Computed values

Q: What does HSE give for P substituting for S (site 1 of 2) in Mg4S2SeTe (space group Imma) (1 in 8) (remark: doubtful)?
A: The net spin magnetization integrated over the cell is 0.000 μ_B and the highest spin moment of any atom is 0.000 μ_B.

Task: estimate the GGA-PBE result for the (11-20) surface of CoNiSi4 (space group R-3m) (3.8 Å film).
Answer: calculated VBM–CBM gap 0.00 eV

Task: estimate the GGA-PBEsol result for Bi substituting for Cd in CdZn3S3Se (space group R3m) (1 in 4).
Answer: net spin magnetization integrated over the cell 0.923 μ_B and highest spin moment of any atom 0.252 μ_B

Q: What does GGA-PBEsol give for MnAu2 (space group I4/mmm)?
A: The density of states within about 0.2 eV of the Fermi energy is 0.312 states/eV per atom, the Fermi-surface average of v_F is 8.005 10⁵ m/s, the near-E_F spin polarization is -1.37 % and the highest spin moment of any atom is 3.787 μ_B.
As measured, it has an ordered moment of 3.5 μB (for Mn).

Q: What does r²SCAN give for the WMo5(100) surface (space group P2/m) (5.4-Å-thick slab)?
A: The calculated VBM–CBM gap is 0.00 eV.

Task: estimate the GGA-PBEsol result for WMoN2 (space group P3m1).
Answer: density of states within about 0.4 eV of the Fermi energy 0.390 states/eV per atom

Q: What does rVV10 give for Pt4O4SeS3 (space group P3m1)?
A: The ΔH_f is -0.47 eV/atom.

Task: estimate the GGA-PBEsol result for the (100) surface of VMoC (space group I-4m2) (4.2 Å film).
Answer: work function Φ 4.26 eV

Q: What does GGA-PBEsol give for HfIrSi2 (space group Pmn21) (remark: doubtful: it includes the strain energy of another functional's geometry)?
A: The ΔH_f is -0.70 eV/atom.

Task: estimate the HSE06@PBE result for the CaMg2Bi2(0001) surface (space group P-3m1) (22.8-Å-thick slab).
Answer: ionisation energy 4.00 eV

Task: estimate the DFT-LDA result for the ordered SnSi1.5Ge1.5C(11-20) surface (space group R3m) (3.7-Å-thick slab).
Answer: calculated minimum direct energy gap 0.403 eV

Task: estimate the rev-vdW-DF2 result for TiMoTe4 (space group P-6m2).
Answer: length of lattice vector a 3.625 Å and cell length c 13.73 Å

Task: estimate the HSE06+D3(BJ) result for In2GaAsP2 (space group Cc).
Answer: calculated VBM–CBM gap 1.53 eV

Task: estimate the GGA-PBE result for neutral antisite germanium on the silicon sublattice in Ge6Si (space group C2/m) (56-atom supercell, Si-rich conditions) (remark: doubtful).
Answer: formation enthalpy -0.10 eV

Q: What does rev-vdW-DF2 give for a two-dimensional structure of orthorhombic GeS (space group Pnma) (2-layer stack)?
A: The harmonic mean of the directional hole effective masses is 1.394 mₑ.

Q: What does HSE give for ordered Hf0.5Zr0.25Ti0.25Cl3 (space group P-31m)?
A: The calculated VBM–CBM gap is 0.00 eV.

Q: What does GGA-PBE give for a slab model of the (10-10) surface of MnNbAs2 (approximately 9 Å thick)?
A: The work function Φ is 4.74 eV.

Task: estimate the GGA-PBEsol result for the (11-20) surface of R8 Si (space group R-3) (7.0 Å film, hydrogen-capped).
Answer: ionisation energy 4.79 eV

Q: What does GGA-PBE give for half-Heusler NiMnSb (space group F-43m)?
A: The density of states within about 0.2 eV of the Fermi energy is 0.248 states/eV per atom, the Fermi-surface average of v_F is 8.034 10⁵ m/s and the highest spin moment of any atom is 3.592 μ_B.
Experiment gives it an ordered moment of 3.85 μB (half-Heusler, for Mn, spin moment only, XMCD sum rules).

Task: estimate the r²SCAN result for a neutral vacant rubidium site (8-fold site) in Rb3TaO8 (space group I-42m) (cell size N_atoms = 24).
Answer: average outward relaxation of the first-neighbor shell around the defect 0.048 Å and largest displacement of a host atom 0.183 Å

Task: estimate the RPBE result for the zinc-blende BAs(110) surface (15.3-Å-thick slab).
Answer: surface energy per unit area 1.28 J m⁻²

Task: estimate the Stillinger-Weber (force field) result for Hg4Cd4Se4TeS3 (space group Imm2).
Answer: incompressibility 55 GPa

Q: What does PET-OMat-S+D3(BJ) (machine-learned potential) give for PbSnI4 (space group P2/m)?
A: The ΔH_f is -0.89 eV/atom.

Q: What does SevenNet-l3i5 (machine-learned potential) give for SrPbHfTiO6 (space group I-4)?
A: The ΔH_f is -2.84 eV/atom.